r2SCAN+rVV10 gives manganese iron germanide (Mn3FeGe2) in No. 72 a maximum atomic magnetic moment μ_max of 3.69 μ_B, a net magnetization of 0.00 T, a Fermi-level spin polarization magnitude of 0.00 % and an E(lowest non-FM order) − E(FM) of -9 meV per magnetic atom.
r2SCAN predicts that neodymium iridium oxide (Nd6IrO12) in No. 148 (remark: 4f moments left out) has a maximum atomic magnetic moment μ_max of 1.23 μ_B and a net magnetization of 0.00 T.
r2SCAN predicts that vanadium iron arsenide (VFeAs2) in No. 26 has a maximum atomic magnetic moment μ_max of 2.59 μ_B, a net magnetization of 0.00 T, a Fermi-level spin polarization magnitude of 0.00 % and an E(lowest non-FM order) − E(FM) of -38 meV per magnetic atom.
r2SCAN gives La5Si3O in No. 140 a maximum atomic magnetic moment μ_max of 0.22 μ_B, a net magnetization of 0.05 T and a Fermi-level spin polarization magnitude of 47 %.
As measured, MnSi (P213) has an ordered moment of 0.4 μB (cubic B20, for Mn, 0 K) and a saturation magnetisation of 0.188 T (field-induced saturation, low temperature). optB86b-vdW gives B20 manganese silicide a maximum atomic magnetic moment μ_max of 0.96 μ_B, a net magnetization of 0.49 T, a Fermi-level spin polarization magnitude of 48 % and an E(lowest non-FM order) − E(FM) of 24 meV per magnetic atom.
r2SCAN predicts that yttrium nitride (Y5N4) in No. 164 (remark: the magnetic order is undecided) has a maximum atomic magnetic moment μ_max of 0.07 μ_B, a net magnetization of 0.05 T and a Fermi-level spin polarization magnitude of 35 %.
r2SCAN+rVV10 gives GdPb3 in Pm-3m a maximum atomic magnetic moment μ_max of 7.18 μ_B, a net magnetization of 0.00 T, a Fermi-level spin polarization magnitude of 0.00 % and an E(lowest non-FM order) − E(FM) of -19 meV per magnetic atom.
r2SCAN predicts that zinc chromium oxide (Zn3Cr3O8) in No. 166 has a maximum atomic magnetic moment μ_max of 2.23 μ_B, a net magnetization of 0.64 T, a Fermi-level spin polarization magnitude of 100 % and an E(lowest non-FM order) − E(FM) of 11 meV per magnetic atom.
r2SCAN+U gives sodium zinc vanadium oxide (NaZn3V4O12) in No. 148 a maximum atomic magnetic moment μ_max of 0.80 μ_B, a net magnetization of 0.18 T and an E(lowest non-FM order) − E(FM) of 7 meV per magnetic atom.
r2SCAN gives technetium iron silicide (Tc2Fe3Si) in No. 141 (remark: the magnetic order is undecided) a maximum atomic magnetic moment μ_max of 2.76 μ_B, a net magnetization of 0.00 T, a Fermi-level spin polarization magnitude of 0.00 % and an E(lowest non-FM order) − E(FM) of -2 meV per magnetic atom.
r2SCAN+U predicts that Ba3FeNb2O9 in C2/m has a maximum atomic magnetic moment μ_max of 3.47 μ_B, a net magnetization of 0.00 T and an E(lowest non-FM order) − E(FM) of -3.8 meV per magnetic atom.
When Ca2CuO3 (Immm) is measured, the ordered moment is 0.09 μB (quasi one-dimensional corner-sharing Cu-O chain structure, single crystal, for Cu, zero-field muon spin relaxation). r2SCAN predicts that Ca2CuO3 in Immm has a maximum atomic magnetic moment μ_max of 0.48 μ_B, a net magnetization of 0.00 T and an E(lowest non-FM order) − E(FM) of -84 meV per magnetic atom.
In the lab, CoNb3S6 (P6322) shows an ordered moment of 1.64 μB (for Co, 10 K, powder neutron diffraction). r2SCAN gives cobalt niobium sulfide (CoNb3S6) in No. 182 a maximum atomic magnetic moment μ_max of 2.09 μ_B, a net magnetization of 0.00 T, a Fermi-level spin polarization magnitude of 0.00 % and an E(lowest non-FM order) − E(FM) of -10 meV per magnetic atom.
Experiment gives ZnFe2O4 (Fd-3m) an ordered moment of 4 μB (for Fe, 4.2 K). Experiment gives ZnFe2O4 (spinel, Fd-3m) a saturation magnetisation of 0.088 T (film, nanostructure, sputtered, annealed 500 C in air, nanocrystalline, residual cation disorder, field in plane). r2SCAN gives spinel zinc iron oxide a maximum atomic magnetic moment μ_max of 3.90 μ_B, a net magnetization of 0.00 T and an E(lowest non-FM order) − E(FM) of -35 meV per magnetic atom.
r2SCAN predicts that BiMg2O4 in Fd-3m has a maximum atomic magnetic moment μ_max of 0.17 μ_B, a net magnetization of 0.00 T and an E(lowest non-FM order) − E(FM) of -7 meV per magnetic atom.
r2SCAN+U predicts that Li4Fe3Ti3Sn2O16 in No. 8 has a maximum atomic magnetic moment μ_max of 3.97 μ_B, a net magnetization of 0.00 T and an E(lowest non-FM order) − E(FM) of -6 meV per magnetic atom.
r2SCAN+rVV10 gives Tm13In2 in C2/m (remark: 4f moments left out; the magnetic order is undecided) a maximum atomic magnetic moment μ_max of 0.20 μ_B, a net magnetization of 0.00 T, a Fermi-level spin polarization magnitude of 0.00 % and an E(lowest non-FM order) − E(FM) of -4 meV per magnetic atom.
As measured, Mn2TiO4 (P4322) has an ordered moment of 4.9 μB (α, for Mn, Mn I site, neutron diffraction). As measured, Mn2TiO4 (inverse spinel, Fd-3m) has a saturation moment per atom of 0.071 μB (0 K). r2SCAN+U predicts that ordered inverse spinel manganese orthotitanate has a maximum atomic magnetic moment μ_max of 4.19 μ_B, a net magnetization of 0.00 T and an E(lowest non-FM order) − E(FM) of -42 meV per magnetic atom.
r2SCAN gives Fe13Co2 intermetallic in No. 12 a maximum atomic magnetic moment μ_max of 2.86 μ_B, a net magnetization of 2.54 T, a Fermi-level spin polarization magnitude of 63 % and an E(lowest non-FM order) − E(FM) of 106 meV per magnetic atom.
r2SCAN+U gives gallium molybdenum oxide (GaMoO4) in No. 109 a maximum atomic magnetic moment μ_max of 0.54 μ_B, a net magnetization of 0.00 T and an E(lowest non-FM order) − E(FM) of -9 meV per magnetic atom.
In experiments on Mn2GaC (P63/mmc), the ordered moment is 1.51 μB (film, 150 nm, for Mn, 300 K, neutron diffraction). r2SCAN gives Mn2GaC MAX phase in No. 194 a maximum atomic magnetic moment μ_max of 2.38 μ_B, a net magnetization of 0.00 T, a Fermi-level spin polarization magnitude of 0.00 % and an E(lowest non-FM order) − E(FM) of -21.3 meV per magnetic atom.
r2SCAN predicts that cobalt zirconium selenide (CoZr2Se4) in No. 12 has a maximum atomic magnetic moment μ_max of 1.87 μ_B, a net magnetization of 0.00 T, a Fermi-level spin polarization magnitude of 0.00 % and an E(lowest non-FM order) − E(FM) of -20 meV per magnetic atom.
r2SCAN gives TiVW2 intermetallic in No. 71 a maximum atomic magnetic moment μ_max of 0.71 μ_B, a net magnetization of 0.00 T, a Fermi-level spin polarization magnitude of 0.00 % and an E(lowest non-FM order) − E(FM) of -9 meV per magnetic atom.
r2SCAN gives Cs2VCl6 in Fm-3m a maximum atomic magnetic moment μ_max of 0.94 μ_B and a net magnetization of 0.00 T.
r2SCAN predicts that Ca3Ni4Sn4 intermetallic in No. 217 has a maximum atomic magnetic moment μ_max of 0.29 μ_B, a net magnetization of 0.07 T, a Fermi-level spin polarization magnitude of 22 % and an E(lowest non-FM order) − E(FM) of 4 meV per magnetic atom.
r2SCAN gives cerium magnesium nitride (Ce4MgN5) in No. 87 a maximum atomic magnetic moment μ_max of 0.54 μ_B, a net magnetization of 0.19 T, a Fermi-level spin polarization magnitude of 79 % and an E(lowest non-FM order) − E(FM) of 11 meV per magnetic atom.
r2SCAN gives Fe2Co3Ga in P-3m1 a maximum atomic magnetic moment μ_max of 3.00 μ_B, a net magnetization of 1.70 T, a Fermi-level spin polarization magnitude of 65 % and an E(lowest non-FM order) − E(FM) of 116 meV per magnetic atom.
r2SCAN+rVV10 predicts that BaCaBi in P4/nmm (remark: the magnetic order is undecided) has a maximum atomic magnetic moment μ_max of 0.20 μ_B, a net magnetization of 0.10 T, a Fermi-level spin polarization magnitude of 89 % and an E(lowest non-FM order) − E(FM) of 3 meV per magnetic atom.
r2SCAN+rVV10 gives Co3(C2O4)(SeO3)2 in No. 12 a maximum atomic magnetic moment μ_max of 2.55 μ_B, a net magnetization of 0.00 T and an E(lowest non-FM order) − E(FM) of -48 meV per magnetic atom.
When Mn5Si3 (P63/mcm) is measured, the ordered moment is 2.3 μB (for Mn, the largest of the sites' moments). r2SCAN gives hexagonal Mn5Si3 in P63/mcm a maximum atomic magnetic moment μ_max of 3.26 μ_B, a net magnetization of 1.62 T, a Fermi-level spin polarization magnitude of 8 % and an E(lowest non-FM order) − E(FM) of 89 meV per magnetic atom.
r2SCAN gives cobalt osmium sulfide (CoOsS4) in No. 14 a maximum atomic magnetic moment μ_max of 1.18 μ_B, a net magnetization of 0.13 T, a Fermi-level spin polarization magnitude of 97 % and an E(lowest non-FM order) − E(FM) of 29 meV per magnetic atom.
As measured, FeF2 (P42/mnm) has an ordered moment of 4 μB (for Fe, 23 K). As measured, FeF2 (amorphous) has a saturation moment per atom of 1.3 μB (film, approximate; saturated at high field, below 21 K, magnetization). HSEsol predicts that iron difluoride in No. 136 has a maximum atomic magnetic moment μ_max of 3.43 μ_B, a net magnetization of 0.00 T and an E(lowest non-FM order) − E(FM) of -24 meV per magnetic atom.